How well do first-principles methods describe Cs2MnP4O12 (P21/c)?

### Volume
| source | value | notes |
|---|---|---|
| r2SCAN+U | 15.85 Å³/atom | calculated |
| expt. | 15.71 Å³/atom | diffraction |